RbHg₂F (Cmcm) by r²SCAN+rVV10 => volume 27.7 Å³ per atom
YCr₂Si₂C (P4/mmm) by DFT-r2SCAN => volume 13.9 Å³ per atom
Sc₅PtIn₄ (P4/mmm) by DFT-r2SCAN => volume 21.5 Å³ per atom
Fe2P3S (Pm) by DFT-r2SCAN => volume 13.0 Å³ per atom
Ca₂Rh₃Ir (R-3m) by DFT-r2SCAN => volume 17.6 Å³ per atom
Ba₃Zn₂In₂Sn₄ (P-3m1) by DFT-r2SCAN => volume 32.5 Å³ per atom
Rb₃CuHg₂F₉ (C2/m) by DFT-r2SCAN => volume 16.7 Å³ per atom
LaCoNiH₆ (P-6m2) by DFT-r2SCAN => volume 8.4 Å³ per atom
Rb₃K₃PbI₈ (R-3m) by r²SCAN+rVV10 => volume 47.9 Å³ per atom
BaBe2Si2O7 (Pnma) by DFT-r2SCAN => volume 11.2 Å³ per atom [expt.: volume 11.20 Å³/atom (diffraction)]
Be₄H₇Br (Pmn2₁) by DFT-r2SCAN => volume 10.2 Å³ per atom
TiTaCr₄ (F-43m) by DFT-r2SCAN => volume 13.4 Å³ per atom
YCuSe₂ (Pnma) by DFT-r2SCAN => volume 23.5 Å³ per atom
Sc₂Rh₅B₂Sb (P4/mbm) by DFT-r2SCAN => volume 13.9 Å³ per atom
Na₃Ac₃US₈ (R-3m) by r²SCAN+rVV10 => volume 27.8 Å³ per atom
FrNaSO₄ (P2₁/m) by DFT-r2SCAN => volume 18.0 Å³ per atom